With PBE+U, we obtain for orthorhombic NaSr2Fe3O6 (No. 69) a unit cell dimension a of 8.705 Å, a unit-cell parameter b of 11.30 Å and a lattice constant c of 14.07 Å.
With DFT (PBE), we obtain for antifluorite dilithium selenide (+1.5% equibiaxial strain in (110)) (remark: without LO-TO splitting) an ω_max(Γ) of 334 cm^-1.
Experimentally, InN (F-43m) has a highest zone-centre phonon of 457 cm⁻¹ (film, Raman scattering). With CHGNet 0.3.0 (machine-learned potential), we obtain for rock-salt indium mononitride (No. 225) (with the lattice vectors of ScN) (remark: without LO-TO splitting) an ω_max(Γ) of 297 cm^-1.
Calculations on Fe2CoPd (P4/mmm) (-1.5% biaxial strain in the (001) plane) with PET-OMat-S (machine-learned potential) yield a ΔE vs. the undeformed cell of 1.987 meV atom⁻¹ and an average in-plane stress (σxx + σyy)/2 (tensile > 0) of -1.578 GPa.
Calculations on tetragonal Ba2HgCdO4 (No. 123) with PBE+D3(BJ) yield a density of states within about 0.2 eV of the Fermi energy of 0.150 states/eV per atom.
Calculations on InGaN2 (R3m) (+1.5% biaxial strain in the (0001) plane) with DFT (PBEsol) yield a unit cell dimension a of 3.401 Å, a lattice constant c of 16.41 Å, a D_calc of 6.442 g/cm³, a mean nearest-neighbour (NN) spacing of 2.003 Å, a smallest first-neighbour distance of nitrogen of 1.923 Å and a distance from N to its farthest first-shell neighbor of 2.171 Å.
Calculations on RuMoCN (P-6m2) with PET-OMat-S (machine-learned potential) yield an average volume per atom of 10.1 A^3/atom.
Calculations on monoclinic NiAl5 (No. 12) with PET-OMat-S (machine-learned potential) yield a softest optical mode frequency at q = 0 (negative if unstable) of 112.9 cm^-1.
With GFN1-xTB (tight binding), we obtain for trigonal WMo3S6Se2 (No. 156) (remark: doubtful: it relaxed to a cell whose proportions differ from the given one's by over 8%) a theoretical Eg of 0.31 eV.
With DFT (PBE), we obtain for YGaN2 (R-3m) a softest optical mode frequency at q = 0 (negative if unstable) of 79.10 cm^-1, a relative permittivity εr (electronic contribution, averaged over directions) of 9.143 and a direction-averaged n(0) of 3.024.
Calculations on Sc2AlRuO6 (R3) with DFT (PBEsol) yield a net spin moment of 0.09 Bohr magnetons per atom.
Experimentally, GaTe0.5Se0.5 (alloy, monoclinic, C2/m) has a band gap of 1.8 eV (nanostructure, photoluminescence). With HSE06@PBE, we obtain for trigonal Ga2TeSe (No. 156) (4 GPa) a theoretical minimum direct band gap of 1.016 eV.